{"formula": "CsRbPb₂Cl₆", "sg": "Pmn2₁", "xc": "DFT (PBEsol)", "electron band mass [m₀]": 0.81}
{"formula": "YLu2ScO6", "sg": "P1", "xc": "r2SCAN meta-GGA", "bulk modulus B [GPa]": 163}
{"formula": "InAu₂Bi", "sg": "Pm", "xc": "r2SCAN meta-GGA", "remark": "doubtful: it relaxed to a cell whose proportions differ from the given one's by over 8%", "D(E) averaged from about 0.2 eV below to about 0.2 eV above EF [states/eV per atom]": 0.376, "average vF [10⁵ m/s]": 9.359}
{"formula": "HfSiO4", "sg": "I41/amd", "case": "+3% shear strain between [110] and [001]", "xc": "HSE06 hybrid DFT", "calculated minimum vertical band gap [eV]": 7.112}
{"formula": "Hf₂SnS₆", "sg": "C2/m", "xc": "r2SCAN+D3(BJ)", "a [Å]": 19.03, "lattice parameter b [Å]": 3.633, "c [Å]": 5.923, "mass per unit volume [g/cm³]": 5.417, "nearest-neighbor distance averaged over all atoms [Å]": 2.525, "angle between the a and c axes of the conventional cell [degrees]": 90.73}
{"formula": "La₃Fe₆SiGe₂", "sg": "C2/m", "xc": "DFT (PBEsol)", "remark": "doubtful: it relaxed to a cell whose proportions differ from the given one's by over 8%", "ΔH_mix relative to LaFe₂Si (R-3m) and LaFe₂Ge (R-3m) [meV atom⁻¹]": -1.222, "ν_VRH": 0.318, "longitudinal sound velocity vl (polycrystalline) [km s⁻¹]": 4.858, "polycrystalline transverse sound velocity [km s⁻¹]": 2.511, "Debye temperature from elastic constants [K]": 318.6}
{"formula": "Na₂MgI₄", "sg": "I4/mmm", "xc": "DFT (PBEsol)", "remark": "doubtful: two programs disagree under PBEsol", "directionally averaged hole effective mass (harmonic mean) [m₀]": 0.949}
{"formula": "BaAg2Al3", "sg": "P6/mmm", "xc": "r2SCAN meta-GGA", "basal-plane resistivity due to electron-phonon scattering at 300 K [uOhm cm]": 19.38, "300 K lattice-scattering resistivity along c [uOhm cm]": 12.77, "dimensionless electron–phonon coupling λel-ph": 0.376, "conduction-electron mean free path at 300 K [nm]": 10.60}
{"formula": "rock-salt strontia", "case": "-2.4% uniaxial strain along [111]", "xc": "DFT-LDA", "atomic volume [A^3/atom]": 16.1, "measured": "unstrained SrO (Fm-3m): volume = 17.18 Å³/atom (diffraction)"}
{"formula": "SnSi₆C₂Ge₅", "sg": "R3m", "xc": "MACE-MPA-0 (machine-learned potential)", "ΔHf [eV per atom]": 0.27}
{"formula": "Rh₂LiSi₂", "sg": "P4/mbm", "case": "on the lattice of Rh2PdSi2", "xc": "DFT-LDA", "calculated band gap [eV]": 0.00}
{"formula": "CoFe", "sg": "R-3m", "xc": "DFT (PBEsol)", "atomic volume [A^3/atom]": 11.0, "measured": "CoFe (Pm-3m): volume = 11.66 Å³/atom (diffraction)"}
{"formula": "MgZn₅Se₆", "sg": "P3m1", "xc": "PET-OMAD-S (machine-learned potential)", "bulk modulus B [GPa]": 59}
{"formula": "ordered Sn₀.₅Ge₀.₅O₂", "sg": "Cmmm", "xc": "r2SCAN meta-GGA", "mass per unit volume [g/cm³]": 6.593, "nearest-neighbor distance averaged over all atoms [Å]": 1.924, "a [Å]": 6.437, "lattice parameter b [Å]": 6.551, "c [Å]": 3.050, "avg. NN distance at the Sn site (6 neighbors) [Å]": 2.046}
{"formula": "ZrPd₂P₂", "sg": "P-3m1", "xc": "AM05", "ΔHf [eV per atom]": -0.90}
{"formula": "ordered SnSe₀.₅S₁.₅", "sg": "C2", "xc": "r2SCAN+rVV10", "remark": "doubtful: it relaxed to a cell whose proportions differ from the given one's by over 8%", "atomic volume [A^3/atom]": 28.0}